Calculated properties

HSE06 hybrid DFT predicts that Ag$_{2}$CdSe$_{2}$SnTe$_{2}$ in C2 has a calculated smallest direct gap of 0.67 eV and a calculated E$_{gap}$ with SO coupling of 0.52 eV. r²SCAN+rVV10 predicts that SrLaPd in Cmcm has a mass per unit volume of 5.34 g/cm^3, an energy relative to the most stable decomposition products of 44 meV atom⁻¹, an E$_{coh}$ per atom of 4.04 eV per atom and an electronic DOS g(E$_{F}$) of 0.91 per eV per atom. r²SCAN+rVV10 predicts that CuSb$_{3}$Ti$_{5}$ in P6$_{3}$/mcm has a net spin moment of 0.00 μB per atom. PET-MAD, by classical dynamics predicts that Ag$_{17}$In$_{9}$ in Cm (temperature: 600) has an average coefficient of linear thermal expansion between 300 K and 600 K from MD simulations using a universal machine-learning potential of 32.9 ×10⁻⁶ K⁻¹. r²SCAN+U predicts that Sr11CaCo6Si12O42 in P1 has a mass per unit volume of 3.95 g/cm^3 and an energy relative to the most stable decomposition products of 2 meV atom⁻¹. r²SCAN+rVV10 gives Se$_{5}$SiY$_{5}$ in C2/m an atomic volume of 26.0 Å3/atom. r²SCAN+U predicts that Co2As2O7 in P21/c has a bulk modulus B$_{0}$ of 110 GPa. r²SCAN+rVV10 predicts that Sb4Te3Se3 in Pmc21 has a net spin moment of 0.00 μB per atom. r2SCAN meta-GGA predicts that Ag$_{4}$O$_{5}$Te in C2/c has a net spin moment of 0.00 μB per atom. HSE06+TS (on r²SCAN+rVV10's structures) predicts that niobium ditelluride in R3m (scheme: MBD-FI, parts: layers) has an interlayer binding energy at the HSE06+TS level of 30.0 meV Å⁻². HSEsol gives Cd$_{4}$Mg$_{12}$SeTe$_{15}$ in R3m a calculated E$_{gap}$ with SO coupling of 2.36 eV, a mass per unit volume of 4.31 g/cm^3 and an energy relative to the most stable decomposition products of 11 meV atom⁻¹. QSGW with the vertex predicts that strontium arsenate in R-3m has a bandgap E$_{g}$ (QSGW + vertex) of 8.15 eV and a lowest direct QP bandgap (QSGW incl. vertex correction) of 8.18 eV. r2SCAN meta-GGA gives Mg$_{5}$MnRh$_{6}$ in Cmmm an average energy of a set of vacancies of 1.51 eV. r2SCAN meta-GGA gives interstitial P in Mo3C2 in R-3c an interstitial phosphorus binding energy of -2.08 eV, an effective volume of one added phosphorus atom of 11.2 Å^3 and a change in total magnetic moment of the cell on adding one P atom of 0.00 Bohr magnetons. r2SCAN meta-GGA predicts that CInZr$_{3}$ in Pm-3m has a mass per unit volume of 6.98 g/cm^3, an energy relative to the most stable decomposition products of 36 meV atom⁻¹, an E$_{coh}$ per atom of 6.06 eV per atom and an electronic DOS g(E$_{F}$) of 0.45 per eV per atom. r²SCAN+rVV10 gives the (213) face of AgSn$_{3}$Sr in I4mm a γ$_{surf}$ of 0.65 J m-2. HSE06 hybrid DFT predicts that zirconium oxysulfide in P2$_{1}$3 has a calculated VBM–CBM gap of 3.52 eV. r²SCAN+rVV10 predicts that Cu3Ga3Te4Se2 in C2 has an enthalpy of formation of -0.38 eV per atom. r2SCAN meta-GGA predicts that the (010) face of CaO$_{12}$Sr$_{3}$Ti$_{4}$ in Pm (on: cation) has a NH$_{3}$ adsorption energy at a metal or metalloid cation site of -1.04 eV. r2SCAN meta-GGA predicts that BaO$_{3}$Zn$_{2}$ in Immm (remark: no self-trapped carrier was found) has a self-trapping energy E$_{ST}$ for electrons of 0.00 eV. r2SCAN meta-GGA gives the (100) face of In$_{3}$Rh$_{4}$Sc in I4/mmm a γ$_{surf}$ of 1.42 J m-2. r2SCAN meta-GGA predicts that the (20-21) face of NSc$_{6}$Zr$_{2}$ in P-3m1 has a γ$_{surf}$ of 1.38 J m-2. r²SCAN+rVV10 gives SrCa2P2 in P-3m1 an atomic volume of 28.3 Å3/atom. r²SCAN+rVV10 predicts that K2NiF4-type calcium orthogermanate in I4/mmm has a bulk modulus B$_{0}$ of 160 GPa. r2SCAN meta-GGA predicts that the (010) face of B33 HfPt in Cmcm has a work function of 4.09 eV. Measurements on PtSe2 (P-3m1) find a volume of 20.18 Å³/atom (diffraction). vdW-DF-cx predicts that 1T-platinum diselenide in P-3m1 has an atomic volume of 20.0 Å3/atom. HSE06 hybrid DFT predicts that BeSnP2 in I-42d has an atomic volume of 19.7 Å3/atom. HSEsol predicts that BeCd$_{3}$Te$_{12}$Zn$_{8}$ in P1 has a calculated VBM–CBM gap of 2.14 eV. B3LYP gives Bi$_{8}$Lu$_{7}$O$_{32}$Zr in I222 a net spin moment of 0.00 μB per atom. DFT-LDA gives AlNTi$_{3}$ in Pm-3m (compare: structure) a calculated LDA band gap of 0.00 eV. a calculation of effective masses (r²SCAN on HSE06's structure, without spin-orbit coupling) predicts that B3 beryllium selenide has an abs(E$_{v}$↑ − E$_{v}$↓) of 0.00 eV. HSE06 hybrid DFT gives Ge$_{5}$Li$_{4}$O$_{12}$ in P-1 a calculated smallest direct gap of 5.11 eV and a calculated E$_{gap}$ with SO coupling of 5.08 eV.